First-principles data

potassium scandium titanium oxide (KScTi₂O₆) in I4̄2m, no. 121 was studied in GGA-PBEsol, where its calculated smallest direct gap equals 2.030 eV. Al2 B1 In1 N4 in Cm, no. 8 was studied in HSE06@PBE, where its calculated smallest direct gap equals 2.853 eV. Within B3LYP, brannerite-type ZnV2O6 in C2/m (-3.6% uniaxial strain along [010]) is found to have a calculated smallest direct gap of 4.123 eV. Measurements on unstrained ZnV2O6 (C2/m) find a smallest direct gap of 2.6 eV (powder, diffuse reflectance). Within HSE06, tin tungsten sulfide (SnWS₄) in P6̄m2, no. 187 (remark: doubtful: the step to a band edge, which was taken from another method's bands, may not hold here) is found to have a calculated smallest direct gap of 1.693 eV. Within LDA, tin hafnium oxide (Sn₃HfO₈) in Cmmm, no. 65 (in the Sn₃GeO₈ lattice) is found to have a calculated smallest direct gap of 2.151 eV. 2H delafossite copper indium oxide was studied in GW (G0W0@PBEsol), where its calculated smallest direct gap equals 2.048 eV. Na3ScF6 in Fm-3m was studied in HSE06, where its calculated smallest direct gap equals 7.833 eV. alpha-cristobalite germanium dioxide was studied in GGA-PBEsol, where its calculated smallest direct gap equals 3.040 eV. Experimentally, GeO2 (rutile, P42/mnm) has a band gap of 4.68 eV.